First-principles data

* RbNa2H3 in #71, +0.75% axial strain in the [001] direction: GGA-PBEsol (remark: without LO-TO splitting) ω_max(Γ) 873 cm^-1
* NiAs-type PtSn in #194: SOGGA (remark: without LO-TO splitting) ω_max(Γ) 195 cm^-1
* MoIr4Al5 in #123: GGA-PBEsol (remark: without LO-TO splitting) ω_max(Γ) 446 cm^-1
* LiScSn2O6 in R3, +1.2% uniaxial strain along [0001]: GGA-PBEsol (remark: without LO-TO splitting) ω_max(Γ) 666 cm^-1
* Sr3CuAg2As3 in #155, at 4 gigapascals: HSE (remark: without LO-TO splitting) ω_max(Γ) 237 cm^-1
* SiO2 in #164: r2SCAN+D3(BJ) (remark: without LO-TO splitting) ω_max(Γ) 864 cm^-1; vs observed: SiO2 (P42/mnm): highest zone-centre phonon 966.2 cm⁻¹ (Raman)
* Sc5AuS8 in #216: r²SCAN (remark: without LO-TO splitting) ω_max(Γ) 381 cm^-1
* hcp Al in P63/mmc, +1.6% uniaxial strain along [0001], other dimensions held: SevenNet-0 (machine-learned potential) (remark: without LO-TO splitting) ω_max(Γ) 214 cm^-1
* CuC4N3 in #46, constrained to the AgC4N3 lattice: HSE06+D3 (remark: without LO-TO splitting) ω_max(Γ) 2322 cm^-1
* CoPt3 in C2/m: PET-OMat-S (machine-learned potential) (remark: without LO-TO splitting) ω_max(Γ) 202 cm^-1
* TiNiCoAl in #216: PET-OMat-S (machine-learned potential) (remark: without LO-TO splitting) ω_max(Γ) 324 cm^-1
* Ta3Cr in #123, under biaxial strain of -2% in the (100) plane: GGA-PBEsol (remark: without LO-TO splitting) ω_max(Γ) 267 cm^-1
* HfZrZnIn in #139, at 5 gigapascals: GGA-PBEsol (remark: without LO-TO splitting) ω_max(Γ) 219 cm^-1
* Mg2Cd2HgSeTe4 in #8, under biaxial strain of -1% in the (010) plane: PET-MAD-S 1.6+D3(BJ) (machine-learned potential) (remark: without LO-TO splitting) ω_max(Γ) 292 cm^-1
* HfZrN2 in #123: PET-OMat-S (machine-learned potential) (remark: without LO-TO splitting) ω_max(Γ) 486 cm^-1
* AgZnAlSe3 in #8: HSE (remark: without LO-TO splitting) ω_max(Γ) 388 cm^-1
* Ba3MoO6 in #148: HSE (remark: without LO-TO splitting) ω_max(Γ) 757 cm^-1
* GdPd2In in Fm-3m, +2% biaxial strain in the (001) plane, other dimensions held: PET-OMat-S (machine-learned potential) (remark: without LO-TO splitting) ω_max(Γ) 122 cm^-1
* Hg5Se2Te3 in #160, +1.5% [1-100] uniaxial strain, lateral dimensions fixed: r²SCAN (remark: without LO-TO splitting) ω_max(Γ) 163 cm^-1
* ZrGe2CuN in #123: PET-OMAD-S (machine-learned potential) (remark: without LO-TO splitting) ω_max(Γ) 552 cm^-1
* zincblende MgTe, shear strain of +2.25% between the [001] and [110] directions: r²SCAN (remark: without LO-TO splitting) ω_max(Γ) 239 cm^-1; vs observed: unstrained MgTe (phase not stated): zone-centre TO phonon 235 cm⁻¹ (300 K, Raman spectroscopy)
* YAu5 in #191: GGA-PBEsol (remark: without LO-TO splitting) ω_max(Γ) 221 cm^-1
* chalcopyrite AgGaTe2, shear strain of +3.6% between the [100] and [001] directions: r²SCAN (remark: without LO-TO splitting) ω_max(Γ) 202 cm^-1
* CsCl-type CoFe: MACE-MPA-0 (machine-learned potential) (remark: without LO-TO splitting) ω_max(Γ) 223 cm^-1
* RbSnGaF6 in P1: r²SCAN (remark: doubtful; without LO-TO splitting) ω_max(Γ) 571 cm^-1
* In6BiSbTe4 in #12: SevenNet-l3i5 (machine-learned potential) (remark: without LO-TO splitting) ω_max(Γ) 109 cm^-1
* HfSnSe2Te2 in #12: HSE06+D3(BJ) (remark: without LO-TO splitting) ω_max(Γ) 211 cm^-1
* Y2ZrScP2 in #71, (001) plane strained biaxially by +1.6%, remaining dimensions unchanged: GGA-PBEsol (remark: without LO-TO splitting) ω_max(Γ) 265 cm^-1
* Ga4AsPSb2 in #82, +1.5% axial strain in the [100] direction: LDA (remark: without LO-TO splitting) ω_max(Γ) 346 cm^-1
* In5GaAs2Sb4 in #5, (001) plane strained biaxially by +4.5%, remaining dimensions unchanged: r²SCAN (remark: without LO-TO splitting) ω_max(Γ) 188 cm^-1
* Zr3S5Te in #156: r2SCAN+rVV10 (remark: without LO-TO splitting) ω_max(Γ) 341 cm^-1
* Ca2Pd2Li in #71: GGA-PBEsol (remark: without LO-TO splitting) ω_max(Γ) 403 cm^-1